## δ-NbN
DFT (PBE) results
remark: without LO-TO splitting
highest optical phonon frequency at Γ: 376 1/cm

## AlInGa6As8 in I-42m, ε_[100] = -0.5%, uniaxial
DFT-LDA results
direction-averaged hole mass mh (harmonic mean): 0.085 mₑ
strain energy Es: 0.150 meV atom⁻¹
uniaxial stress (+ tensile, − compressive): -0.378 GPa

## Pb5C4Ge in Imm2
PET-MAD-S 1.6 (machine-learned potential) results
remark: without LO-TO splitting
highest optical phonon frequency at Γ: 491 1/cm

## zincblende SnGe
DFT (PBE) results
B0: 46 GPa

## Ag3Cu3Sn2 in Amm2, -0.5% uniaxial strain along [010]
DFT (PBE) results
mean density of states in a window of roughly ±0.4 eV centred on EF: 0.267 states/eV per atom
strain energy Es: 0.097 meV atom⁻¹
uniaxial stress (+ tensile, − compressive): -0.314 GPa

## GeSi2N4 in Pm, ε_[010] = -2%, uniaxial
HSE06+D3(BJ) results
calculated minimum direct band gap: 5.516 eV

## In3Al5N8 in P3m1
r2SCAN meta-GGA results
crystal density: 5.001 g cm⁻³
nearest-neighbor distance averaged over all atoms: 1.937 Å
unit-cell parameter a: 3.258 Å
unit-cell parameter c: 21.36 Å
⟨d⟩ from the Al site to its 4 NNs: 1.940 Å

## Cd2Be2ZnTe5 in R3m
SevenNet-0 (machine-learned potential) results
VRH shear modulus G: 13.61 GPa
Young's modulus E in the Hill approximation: 37.01 GPa
C11: 64.70 GPa
C12: 34.22 GPa
C13: 30.74 GPa
C33: 73.98 GPa

## MoVC in P3m1
r2SCAN meta-GGA results
mean density of states in a window of roughly ±0.2 eV centred on EF: 0.474 states/eV per atom
Fermi-surface average of vF: 4.842 10⁵ m/s

## face-centered cubic Ir, (111) plane strained biaxially by +1.5%
LAK results
mean atomic volume: 14.9 A^3/atom
observed: unstrained Ir (Fm-3m): volume 14.15 Å³/atom (diffraction)

## VS2 in Pa-3
AM05 results
magnetic moment per atom: 0.46 Bohr magnetons per atom

## γ-Si3N4 in Fd-3m, (001) plane strained biaxially by -1.5%
r2SCAN meta-GGA results
remark: doubtful
direction-averaged hole mass mh (harmonic mean): 0.756 mₑ

## MgGeN2 in R3m, at a pressure of 10 GPa
GW (G₀W₀@PBE) results
calculated Eg: 1.74 eV
observed: MgGeN2 (Pna21): band gap 4.28 eV (film, optical transmittance)

## Ge4TeSe3 in R3m, ε_[0001] = +1.2%, uniaxial
DFT (PBEsol) results
mean atomic volume: 23.3 A^3/atom

## Y2Sc3In2N7 in R3m, (0001) plane strained biaxially by +1%
DFT (PBEsol) results
me*: 0.44 mₑ

## hexagonal RbMgF3 in P63/mmc, under biaxial strain of +2.4% in the (0001) plane, other dimensions fixed
PBE0@PBE results
calculated Eg: 9.69 eV

## Ag2InSn in P3m1
DFT (PBEsol) results
unit-cell parameter a: 3.143 Å
unit-cell parameter c: 19.64 Å
crystal density: 8.882 g cm⁻³
nearest-neighbor distance averaged over all atoms: 2.942 Å
smallest first-neighbour distance of tin: 2.980 Å
distance from tin to the furthest atom in its first coordination sphere: 3.489 Å

## perovskite Ti3AlC
DFT (PBE) results
unit-cell parameter a: 4.179 Å
crystal density: 4.154 g cm⁻³
nearest-neighbor distance averaged over all atoms: 2.263 Å
observed: a = 4.156 Å (perovskite)

## ZrMoC2 in R-3m, at a pressure of 9 GPa
DFT-LDA results
mean atomic volume: 10.8 A^3/atom

## HfNbCSi in R3m
DFT (PBE) results
crystal density: 8.680 g cm⁻³
nearest-neighbor distance averaged over all atoms: 2.355 Å
unit-cell parameter a: 3.218 Å
unit-cell parameter c: 19.93 Å
⟨d⟩ from the Hf site to its 3 NNs: 2.247 Å

## Ca3PCl3 perovskite
r2SCAN meta-GGA results
mean atomic volume: 26.3 A^3/atom
observed: volume 26.22 Å³/atom (diffraction)

## Ga2AlNP2 in Imm2, at 5 GPa
HSE06@PBE results
calculated Eg: 1.20 eV

## Zn8Se7Te in R3m, ε_[0001] = +1.5%, uniaxial
DFT (PBEsol) results
calculated minimum direct band gap: 0.266 eV

## HfZr5N6 in C2/m, +1% uniaxial strain along [001]
PET-MAD-S 1.6 (machine-learned potential) results
strain energy Es: 1.086 meV atom⁻¹
uniaxial stress (+ tensile, − compressive): 2.845 GPa